Calculated properties

r2SCAN+D3(BJ) gives a sheet of Cu2ZrS3 (space group P21/m) (3 layers) a cleavage energy Ecl of 0.44 J m-2. LDA gives Bi1 S1 Sb1 Se2 (space group Pm, #6) an E_f of -0.29 eV atom⁻¹. PET-OMat-S (machine-learned potential) gives Ag2 Au1 Ga1 La4 (space group R-3m, #166) a volume per atom of 27.5 Å^3/atom. GGA-PBEsol predicts that a (0 1 0) slab of Ca2 Ga1 Si1 (space group Amm2, #38) (4.4 Å film) has a calculated bandgap energy of 0.00 eV. r²SCAN predicts that Ga2 N3 Sc1 (space group Cmc21, #36) has an E_f of -1.03 eV atom⁻¹. LDA predicts that a Sn_Bi center in Bi1 O3 Y1 (space group C2/c, #15) (1 in 8) has a calculated largest energy gap near the Fermi level of 1.246 eV and a calculated highest occupied to lowest unoccupied eigenvalue gap of 0.237 eV. As measured, Bi1 O3 Y1 (defective fluorite-type cubic, Fm-3m) has a smallest direct gap of 3.6 eV (film, spectroscopic ellipsometry and optical transmission). optB88-vdW gives a (1 0 0) slab of C1 N4 Sc5 (space group I4/m, #87) (10.7 Å film) a density of states N(E) averaged over approximately EF ± 0.2 eV of 0.320 states/eV per atom. HSE gives Cd1 Mg1 S2 (space group Pmmn, #59) a calculated largest energy gap near the Fermi level of 2.223 eV and a calculated highest occupied to lowest unoccupied eigenvalue gap of 2.223 eV. PET-OMat-S (machine-learned potential) gives a Li_Co center in Co1 Ta2 (space group I4/mcm, #140) (1 in 8) a ΔE_sub of 2.39 eV. r2SCAN+rVV10 predicts that a Pd_Pt center (next to 3 Ca, 3 In, 1 La and 4 Pt) in Ca1 In2 La1 Pt4 (space group P-6m2, #187) (1 in 16) has a density of states N(E) averaged over approximately EF ± 0.4 eV of 0.407 states/eV per atom. HSE predicts that BaRh2Zn2 (space group I4/mmm) has a density of states N(E) averaged over approximately EF ± 0.4 eV of 0.284 states/eV per atom. r2SCAN+SOC gives a (1 0 0) slab of Cd1 Cs1 In1 P2 (space group C2/m, #12) (13.7 Å film) an electron affinity (EA) of 2.64 eV. r2SCAN-L predicts that a Ni_Ag center in 2H-silver (1 in 36) (remark: doubtful: it includes the strain energy of another functional's geometry) has a ΔE_sub of 0.92 eV. vdW-DF2 predicts that a Lu_Ag center in silver tetracyanoborate (space group P-43m, #215) (1 in 4) (remark: doubtful: differences from other cells or methods may come from unequal k-meshes, smearings or other settings) has a largest atomic spin magnetic moment of 0.420 μ_B. r²SCAN gives Ba substituting for Cs (18-fold site) in Cs2PdBi2 (space group C2/c) (1 in 12) a ΔE_sub of -0.20 eV. r2SCAN+rVV10 predicts that a Pb_Li center in lithium triniobate (space group Cm, #8) (1 in 4) (remark: doubtful: it includes the strain energy of another functional's geometry) has a ΔE_sub of 3.23 eV. r2SCAN+SOC gives Mo3Ni (space group Pm-3n) a density of states N(E) averaged over approximately EF ± 0.4 eV of 1.052 states/eV per atom. mTASK gives a thin (110)-oriented layer of Be1 Ge1 N2 (about 7 Å thick (on the ordered crystal's own axes), with Mg for the outermost Be) an ionization energy of 4.09 eV. DD-r2SCANH predicts that As1 Cr1 Te1 (space group P213, #198) has a calculated largest energy gap near the Fermi level of 0.939 eV, a calculated highest occupied to lowest unoccupied eigenvalue gap of 0.939 eV and a largest atomic spin magnetic moment of 3.253 μ_B. GGA-PBEsol predicts that Se substituting for O in MgSc2ZrO (space group P2/m) (1 in 6) has a density of states N(E) averaged over approximately EF ± 0.4 eV of 0.675 states/eV per atom. HISS gives a (0 0 1) slab of F6 Ga1 Y1 (space group Fm-3m, #225) (8.1 Å film) (remark: doubtful: it includes the strain energy of another functional's geometry) a surface formation energy of 0.68 J m-2. HSE gives a Zn_Bi center in paraguanajuatite (bismuth selenide) (1 in 14) a calculated largest energy gap near the Fermi level of 0.992 eV and a calculated highest occupied to lowest unoccupied eigenvalue gap of 0.000 eV. In experiments on undoped Bi2Se3 (tetradymite, R-3m), the band gap is 0.27 eV (298 K). r²SCAN predicts that a Ga_Mg center (site 4 of 4) in Mg2 Se1 Te1 (space group Cm, #8) (1 in 16) has a ΔE_sub of 2.63 eV. r²SCAN gives a (1 0 0) slab of Co5 Ni2 Rh1 (space group Pmmn, #59) (10.1 Å film) a density of states N(E) averaged over approximately EF ± 0.2 eV of 0.757 states/eV per atom, a spin polarisation near the Fermi level of -66.53 % and a largest atomic spin magnetic moment of 2.009 μ_B. HSE gives a neutral Va_Cl center (3-fold site) in Ca2 Cl5 Rb1 (space group Immm, #71) (32-atom cell) an average outward breathing displacement of the defect's nearest neighbours of -0.012 Å and a maximum atomic displacement in the host lattice of 0.153 Å. r2SCAN+SOC predicts that Mo1 Ti2 Zn2 Zr1 (space group Cmmm, #65) has a calculated bandgap energy of 0.00 eV. vdW-DF-C09 gives Cr4 Ir1 Mo1 (space group F-43m, #216) a density of states N(E) averaged over approximately EF ± 0.4 eV of 0.969 states/eV per atom. HSE gives a (0 1 0) slab of Ag2 Hg1 S3 Se1 Si1 (space group Cm, #8) (3.9 Å film) a surface formation energy of 0.35 J m-2. GGA-PBEsol gives the (010) surface of CsKC2 (space group Pnma) (5.9 Å film) a surface formation energy of 0.23 J m-2. rev-vdW-DF2 gives a (1 0 1) slab of Al3 Cu1 Pd2 (space group P4/mmm, #123) (8.6 Å film) (remark: doubtful: it includes the strain energy of another functional's geometry) a surface formation energy of 1.83 J m-2. vdW-DF2 gives Cu4 Nb1 Rh1 (space group F-43m, #216) a density of states N(E) averaged over approximately EF ± 0.4 eV of 0.389 states/eV per atom. r2SCAN+D3(BJ)-ATM predicts that a neutral Se_In center in a sheet of In1 Se2 (24-atom cell) (remark: doubtful) has a work function φ of 5.86 eV.